First-principles data

ZnCo3Fe8O16 (Cm) by r2SCAN+U -> volume per atom 10.6 Å^3/atom
ZnLiCsTe2 (No. 119), neutral Zn-site vacancy by r2SCAN+rVV10 -> change in total supercell magnetisation on introducing a vacancy 0.00 μ_B
InS (No. 58) by r²SCAN -> volume per atom 24.9 Å^3/atom [experiment: volume = 23.29 Å³/atom (diffraction)]
La3Te4(332) surface (No. 220) by r2SCAN+rVV10 -> surface energy 0.71 J/m²
C2ONSF(201) surface (No. 29) by r2SCAN+rVV10 -> surface energy 0.15 J/m²
SnAl4O7 (No. 31) by r2SCAN+rVV10 -> heat of formation -2.91 eV per atom
BiTi63 (No. 42) by PBEsol -> net magnetization 0.00 μ_B/atom
GaHg2AgSe4(001) surface (No. 121) by r²SCAN (remark: on (001), C next to Hg, H to Se) -> CH4 dissociation barrier relative to the adsorbed molecule at the r2SCAN level 2.57 eV, r²SCAN barrier height E_b for dissociative chemisorption of gaseous CH4 2.496 eV, E_FS(CH4 dissociation, adjacent fragments, r²SCAN) 1.10 eV, E_TS for CH4 dissociation in r2SCAN 2.50 eV
Ga4NiLu(150) surface (No. 63), no spin by r²SCAN -> E_vac − E_F 4.24 eV
Ga2TeS2 (No. 109) by r2SCAN+rVV10 -> volume per atom 25.4 Å^3/atom
TiFe2Ca3O8 (No. 4) by r2SCAN+U -> volume per atom 12.0 Å^3/atom
ZrBiO4 (No. 2) by r²SCAN -> clamped-ion permittivity ε_∞ computed with the r2SCAN functional 5.71